Calculations on Mn2Ir3Au3 (No. 115) with PBEsol yield a density of states within about 0.2 eV of the Fermi level of 0.855 states/eV per atom, a spin polarisation near the Fermi level of 41.83 % and a largest spin moment on one atom of 3.774 μB.
With PBE+D3(BJ), we obtain for Zn2SeTe (No. 156) (uniaxial [0001] strain of -2.4%) a calculated smallest direct gap of 0.824 eV. In the lab, unstrained ZnSe0.5Te0.5 (alloy, F-43m) shows a band gap of 2.12 eV.
With PBE, we obtain for Ba2InTaO6 (No. 123) ((110) plane strained biaxially by -1.5%) (remark: doubtful) a hole mass (harmonic mean over directions) of 0.641 m_e.
With PBE, we obtain for KScO2 (No. 166) ((0001) plane strained biaxially by +1.6%, remaining dimensions unchanged) an energy relative to the unstrained cell of 5.510 meV/atom and a mean in-plane stress, positive in tension of 4.099 GPa.
Calculations on WMo7N8 (No. 156) ((0001) plane strained biaxially by -1.5%) with AM05 yield a density of states within about 0.4 eV of the Fermi level of 0.423 states/eV per atom.
Calculations on Ba2ZrNbO6 (No. 225) with PBEsol yield a lowest optical phonon at the zone centre (negative if imaginary) of 115.7 cm⁻¹.
With PBE, we obtain for CaCo4O8 (R-3m) (-1% uniaxial strain along [0001]) (remark: doubtful: the average over energy may be far from the value at the Fermi level itself, and can even change the other way) a spin polarisation near the Fermi level of -60.45 %.
With PBEsol, we obtain for ZrS2 (P21/c) (-0.75% uniaxial strain along [001]) a hole mass (harmonic mean over directions) of 0.438 m_e, an energy relative to the unstrained cell of 0.256 meV/atom and a uniaxial stress, positive in tension of -0.461 GPa.
Calculations on Pb2ZrHfO6 (No. 160) with SevenNet-l3i5 (machine-learned potential) yield a volume of 15.0 Å³/atom.
With SevenNet-0 (machine-learned potential), we obtain for RuCoSi4 (No. 123) a lowest optical phonon at the zone centre (negative if imaginary) of 98.77 cm⁻¹.
Calculations on Sn3GeSi2N8 (No. 6) with optB88-vdW (remark: doubtful) yield a hole mass (harmonic mean over directions) of 1.613 m_e.
Calculations on NbC (F-43m) (at 10 GPa) with r2SCAN yield a density of states within about 0.2 eV of the Fermi level of 0.416 states/eV per atom and a mean Fermi velocity of 6.155 10⁵ m/s.
With PBE+U, we obtain for Cu2AlGaO4 (P-3m1) a lowest optical phonon at the zone centre (negative if imaginary) of 55.14 cm⁻¹.
Calculations on SrCaAsI (No. 25) with GW (G0W0 from PBE) yield a calculated smallest direct gap of 2.001 eV.
Calculations on WMoO6 (No. 4) with WC yield an energy of formation of -2.12 eV/atom.
With PBE, we obtain for Y2STe2 (No. 187) a hole mass (harmonic mean over directions) of 0.245 m_e, a shear modulus (Hill average) of 16.06 GPa, a Young's modulus (Hill average) of 43.29 GPa, an elastic constant C11 of 74.50 GPa and an elastic constant C12 of 53.92 GPa.
Calculations on Mn6SnGeC2 (No. 123) (uniaxial [001] strain of +3%) with PBE yield a net moment of 0.76 μB/atom. Measurements on unstrained MnSn0.166667Ge0.166667C0.333333 (alloy, Pm-3m) find a saturation moment per atom of 0.144 μB (1.8 K, isothermal magnetization M(H)).
Calculations on hexagonal diamond Sn (No. 194) with PBEsol+SOC yield a density of states within about 0.2 eV of the Fermi level of 0.071 states/eV per atom.
Calculations on bcc In with r2SCAN yield a lattice constant a of 3.762 Å, a density of 7.162 g/cm³ and a mean distance to the nearest neighbour of 3.258 Å. When In (face-centred tetragonal, I4/mmm) is measured, the density is 7.31 g/cm³ (293 K).
Calculations on Ta5AlC6 (Pmmm) with PET-MAD-S 1.6 (machine-learned potential) (remark: without LO-TO splitting) yield a top optical phonon of 695 cm-1.
With r2SCAN, we obtain for Ge8S3Se5 (No. 12) (under an applied pressure of 0.5 GPa) a longest distance from Ge to its first shell of neighbours of 2.798 Å and a change in volume of -0.824 %.
With PBEsol, we obtain for an atomically thin sheet of PbTl2GeTe2 (+2.4% uniaxial strain along the shortest lattice vector) (remark: doubtful) a density of states within about 0.2 eV of the Fermi level of 0.059 states/eV per atom.
Calculations on BiSbO4 (No. 65) with PBEsol yield a volume of 14.3 Å³/atom. When BiSbO4 (C2/c) is measured, the volume is 12.86 Å³/atom (293 K, diffraction).
Calculations on δ-TiN with PBEsol yield a density of states within about 0.2 eV of the Fermi level of 0.403 states/eV per atom, a mean Fermi velocity of 7.316 10⁵ m/s, a shear modulus (Hill average) of 205.1 GPa, a Young's modulus (Hill average) of 501.8 GPa, an elastic constant C11 of 651.2 GPa and an elastic constant C12 of 127.5 GPa. As measured, TiN (Fm-3m) has a shear modulus of 173 GPa (Brillouin scattering), a Young's modulus of 450 GPa (298 K), a C11 of 625 GPa (cubic) and a C12 of 165 GPa (cubic).